Calculated properties

AlGa2SbAs2 in P3m1 / DFT-PBEsol / average volume per atom 24.7 Å3/atom
Ta5W3 in P2/m / EAM (force field) / average volume per atom 17.1 Å3/atom
h-BN in P6_3/mmc, at 2 GPa / HSE06@PBE / calculated band gap 4.50 eV [experimental value: BN (hexagonal, P63/mmc) at ambient pressure: band gap = 6.4 eV (approximate)]
ε-SnAg3, +1.5% strain applied along the [100] axis / PET-OMat-S (machine-learned potential) / average volume per atom 19.5 Å3/atom [experimental value: unstrained SnAg3 (Pmmn): volume = 18.49 Å³/atom (diffraction)]
spinel CdY2S4 in Fd-3m, at 0.5 GPa / DFT-r2SCAN / average volume per atom 25.2 Å3/atom
Zn7S6Se in Imm2 / DFT-PBEsol / me* 0.16 m0
MoW2Si6 in C222, +2.4% strain applied along the [100] axis / HSEsol / calculated Eg (direct) 0.921 eV
beta-Ge3N4 in P6_3/m, under biaxial strain of -2.4% in the (0001) plane / DFT-PBEsol / out-of-plane strain normal to (0001) 1.265 %
Al4SbAs3 in P-43m, using the Ga4SbAs3 cell parameters / DFT-PBE / Voigt–Reuss–Hill shear modulus 36.15 GPa / Hill-averaged Young's modulus 89.99 GPa / elastic constant C11 92.69 GPa / elastic constant C12 41.76 GPa / elastic constant C44 45.72 GPa
MoTaN2 in P-6m2 / MACE-MPA-0 (machine-learned potential) / elastic constant C44 110.3 GPa / Poisson's ratio (Hill) 0.329 / polycrystalline longitudinal elastic wave velocity vl 6.918 km/s / vt (polycrystal) 3.496 km/s / Debye temperature from elastic constants 532.6 K
Mo2ZrHfSi2 in Pmc2_1, under biaxial strain of -0.8% in the (001) plane / MS2 / average DOS within approximately ±0.4 eV of the Fermi level 0.429 states/eV per atom
In2CdSe2Te2 in C2, +1.5% strain applied along the [100] axis / PBEsol+D3(BJ) / calculated band gap 0.71 eV
A-La2O3 / DFT-HSE06 / calculated band gap 5.30 eV [experimental value: band gap = 6.0 eV (approximate)]
GeSc2Se2Te2 in R-3m / PBE+D3(BJ) / average volume per atom 27.2 Å3/atom
FeMnF4 in Cmmm / RPBE (remark: doubtful: it includes the strain energy of another functional's geometry) / ΔHf -2.08 eV/atom
Bi3Sb in Pm, +1.5% strain applied along the [001] axis / PBE+D3 / average volume per atom 34.9 Å3/atom
HfTiCrN3 in I4mm / DFT-r2SCAN / magnetic moment per atom 0.39 μB/atom
Au5Cl4Br in I4/mmm / PBEsol0 / calculated band gap 0.77 eV
ScAl3N4 in Cm / DFT (LDA) / hole conductivity effective mass (directional harmonic mean) 2.807 m0
VHfS4, freestanding sheet, using the HfVSe4 cell parameters / DFT-PBEsol / average nearest-neighbor distance 2.429 Å / height difference Δz between the highest and lowest atoms 2.862 Å / mean distance d_avg of the 3 nearest atoms from the S site 2.469 Å
ZnCdTe2 in R3m, under biaxial strain of -0.75% in the (0001) plane / DFT (LDA) / out-of-plane strain normal to (0001) 0.555 %
GaIn6As7 in R3m, under biaxial strain of -0.5% in the (0001) plane / PET-MAD-S 1.6 (machine-learned potential) / average volume per atom 27.4 Å3/atom
Al2GaInN4 in Pm, under biaxial strain of +1.2% in the (010) plane / DFT-PBEsol / lattice parameter a 5.316 Å / unit-cell parameter b 3.194 Å / cell length c 5.683 Å / mass density 5.069 g/cm3 / average nearest-neighbor distance 1.938 Å / minimum first-shell coordination distance d_min of N 1.876 Å
Al2PAs in R3m, +1% biaxial strain in the (0001) plane / DFT-PBEsol / calculated Eg (direct) 2.039 eV